Computed values

Bi7CuV8O32 [P1], no spin by r2SCAN meta-GGA -> E_f -2.03 eV per atom
Fe7Ga [Im-3m] by r2SCAN meta-GGA -> E_f -0.07 eV per atom
Mg4Sb2O9 [P-3c1] by HSE06 hybrid DFT -> computed E_g 4.93 eV
PtW7Se16(001) [P1] by r2SCAN+rVV10 -> specific surface energy 0.19 J m⁻²
AgZn2BO4 [I-4] by r2SCAN meta-GGA -> modulus of rigidity (G) 44 GPa, modulus of elasticity in tension 123 GPa
Nb3Zn3N [Fd-3m] by r2SCAN+rVV10 -> volumetric mass density 8.35 g/cm³, E_compound − E_competing phases -34 meV/atom, cohesive energy (E_coh) 4.95 eV per atom, electronic DOS g(E_F) 0.58 per eV per atom
InS [Pnnm], Cd on In's site by the study of a defect (r2SCAN, against HSE06's band edges, with one trapped carrier's self-interaction removed) -> formation energy of the defect with the Fermi level at mid-gap, under growth conditions that favour it 0.85 eV
Mn2Zn5Ga [Pbam] by r2SCAN meta-GGA -> site magnetic moment (max.) 3.51 μB, μ_0M_s 0.00 T, absolute DOS spin polarization at E_F 0.00 %, E(lowest non-FM order) − E(FM) -15 meV per magnetic atom
Mo4FeB3(001) [I4/mcm] by r2SCAN meta-GGA -> WF 4.73 eV
YPt5(21-31) [P6/mmm] by r2SCAN meta-GGA -> WF 4.91 eV
MgCo6Ge6 [P6/mmm], (11-22) surface, no spin by r2SCAN meta-GGA -> specific surface energy 1.60 J m⁻²
Y3Ni6Zn5 [Immm] by r2SCAN meta-GGA -> bulk elastic modulus 109 GPa
Hg5Ga2Se8(001) [I-4m2] by r2SCAN+rVV10 (remark: may be polar) -> specific surface energy 0.95 J m⁻²
TaW7 [Im-3m], interstitial F by r2SCAN meta-GGA -> binding energy of a single interstitial F atom -2.24 eV, relaxation volume Ω_rel of an interstitial fluorine atom 12.0 Å3, change in total cell magnetisation on addition of one fluorine atom 0.00 μB
CuGa5Se8 [C2] by HSE06 hybrid DFT -> computed E_g 1.46 eV
ScGaO3 [C2/m] by DFT (PBEsol) -> net spin moment 0.00 Bohr magnetons per atom
Na3Sr3GaP4 [P63mc] by r2SCAN meta-GGA -> bulk elastic modulus 40 GPa
In2GeSiSe6 [P31m] by r2SCAN+rVV10 -> net spin moment 0.00 Bohr magnetons per atom
In2GeSe [I-42d] by a fit to the RPA's screening (on r2SCAN's bands) -> screening wavenumber 1.14 Å⁻¹
Zr9O2N4(11-23) [P-3c1] by r2SCAN meta-GGA -> WF 3.59 eV
MoRhP [Pnma], compare: mixture by DFT-LDA -> V_0 (LDA) 13.11 A^3/atom, formation energy in the local density approximation -0.706 eV per atom
Fe12As5 [R32] by r2SCAN meta-GGA -> modulus of rigidity (G) 45 GPa, modulus of elasticity in tension 120 GPa
chromium arsenide(10-10) [P63/mmc] by r2SCAN meta-GGA -> r2SCAN energy change on adsorption of H2O without dissociation -1.21 eV
CaLa17Sc6O36 [P1] by HSE06 hybrid DFT (remark: the magnetic order is undecided) -> net spin moment 0.02 Bohr magnetons per atom
Ir2VSn(112) [I4/mmm] by r2SCAN meta-GGA -> r2SCAN energy change on adsorption of H2O without dissociation -0.75 eV
Sc2MgO(10-17) [R-3m] by DFT (PBEsol) -> specific surface energy 1.22 J m⁻²
La2PtO4 [I4/mmm], no spin by r2SCAN meta-GGA -> volume per atom 15.0 A^3/atom
SrCa2Sc6O12 [P-3] by r2SCAN+rVV10 -> effective mass of electrons 1.00 mₑ
KCu4As2 [R-3m] by a learned potential, on slabs that it relaxed and DFT didn't -> Wulff-averaged surface energy from slabs optimized by a machine learning interatomic potential without DFT relaxation 0.83 J m⁻², area fraction of the dominant facet family in the Wulff shape (MLIP-relaxed slabs, no DFT relaxation) 26 %, equilibrium crystal shape (ECS) flatness (slabs relaxed by ML potential, not DFT) 1.36, elongation of the equilibrium crystal shape from slabs relaxed with a machine-learned potential rather than DFT 1, equilibrium morphology sphericity (slabs optimised by ML potential, not by DFT) 0.95
orthorhombic MgGeN2 [Pna21] by QSGW with the vertex -> fundamental gap from vertex-corrected quasiparticle self-consistent GW 5.18 eV, E_g^dir (QSGW + vertex) 5.18 eV [lab value: MgGeN2 (Pna21): band gap = 4.28 eV (film, optical transmittance)]
LiNiPt2O6 [C2/m] by r2SCAN meta-GGA (remark: the magnetic order is undecided) -> net spin moment 0.00 Bohr magnetons per atom
BaNb2V2O11 [R-3m] by HSE06 hybrid DFT -> computed smallest direct gap 3.58 eV